First-principles data

| crystal | symmetry | case | method | remark | result | measured |
|---|---|---|---|---|---|---|
| CoCrS2Br2 | - | neutral Va_Co in a sheet, 36-atom cell | PBEsol | - | thickness t measured between outermost atomic centres 5.476 Å; mean radial shift ⟨Δr⟩ of the defect's first neighbours (negative if inward) 0.144 Å; greatest distance moved by any host atom 0.344 Å | - |
| B4N2AsP (11-20) | R3m | 5.9 Å film | PBE | - | CBM depth below vacuum 4.15 eV | - |
| luzonite-type In0.25Ga0.75N | - | Eu_In, 1 in 4 | PBE | - | energy of substitution -0.46 eV | - |
| Ga4Al2P3As3 | P3m1 | - | r2SCAN | - | a 3.922 Å; lattice constant c 19.40 Å | - |
| wurtzite aluminum phosphide (10-10) | - | 13.4 Å film | PBEsol | doubtful: it includes the strain energy of another functional's geometry | surface energy σ 0.88 J/m2 | - |
| Cd2HgS2Se | Cm | - | PBE | - | m_h* (harmonic average over directions) 0.163 m0 | - |
| hawleyite (cadmium sulphide) | - | - | r2SCAN | - | atomic volume 25.5 A^3/atom | volume 24.81 Å³/atom (diffraction) |
| ordered W0.5Mo0.5Si2 | Cmme | neutral Va_W, 36-atom cell | PBEsol | - | N(E) within ~0.4 eV of E_F 0.141 states/eV per atom | - |
| zincblende magnesium selenide (110) | - | 4.2 Å film | vdW-DF | - | CBM depth below vacuum 3.09 eV | - |
| ordered Hf0.5Zr0.5NbO4 | Pm | - | PBEsol | - | a 5.348 Å; length of lattice vector b 3.279 Å; lattice constant c 7.809 Å | - |
| molybdenum disilicide (MoSi2) | - | (001)-oriented film, about 8 Å thick, with As for the outermost Si | PBEsol | - | workfunction 4.76 eV | - |
| RuCS | Pmn21 | - | PBE | - | N(E) within ~0.2 eV of E_F 0.214 states/eV per atom | - |
| ordered LiTa0.5Nb0.5O3 | R3 | neutral Va_Li (site 1 of 2), 40-atom cell, from the pure elements | AM05 | doubtful: it includes the strain energy of another functional's geometry | E_f 5.07 eV | - |
| L12 hafnium trialuminide (111) | Pm-3m | 16.4 Å film | PBEsol | - | workfunction 4.43 eV | - |
| TaZrTeS3 | Pm | - | PBE+D3(BJ) | - | heat of formation -1.18 eV per atom | - |
| ordered GeTe0.75Se0.25 | R3m | - | SCAN | - | m_h* (harmonic average over directions) 0.078 m0 | - |
| ZrSnS4 (110) | Imma | 10.3 Å film | HSE06@PBE | - | CBM depth below vacuum 4.81 eV | - |
| rocksalt indium nitride | Fm-3m | - | PBE | - | a 4.697 Å; mass density 8.259 g/cm^3; average nearest-neighbor distance ⟨d_NN⟩ 2.348 Å; smallest interatomic separation 2.348 Å | InN (P63mc): density 6.88 g/cm³ |
| strontium stannate (SrSnO3) | Imma | - | PBE | - | a 5.778 Å; length of lattice vector b 8.138 Å; lattice constant c 5.822 Å; mass density 6.170 g/cm^3; average nearest-neighbor distance ⟨d_NN⟩ 2.167 Å; mean bond length at the Sr site for 5-fold coordination 2.601 Å | SrSnO3 (perovskite, Pnma): density 6.434 g/cm³ (from unit-cell volume) |
| CoCuAl2 | P4/mmm | neutral Cu_Co, 32-atom cell | r2SCAN | - | N(E) within ~0.4 eV of E_F 0.375 states/eV per atom | - |
| BiS2 | C2/m | (001) surface, 22.0 Å film | r2SCAN | - | surface energy σ 0.16 J/m2 | - |
| ordered SnS0.5Te0.5 (010) | Cm | 6.4 Å film | PET-OMat-S (machine-learned potential) | - | surface energy σ 0.32 J/m2 | - |
| FePdSi4 | R-3m | Ag_Pd, 1 in 4 | r2SCAN | - | energy of substitution 2.13 eV | - |
| LaAl6 | P4/nbm | Ba substituting for La, 1 in 4 | r2SCAN | - | N(E) within ~0.4 eV of E_F 0.273 states/eV per atom | - |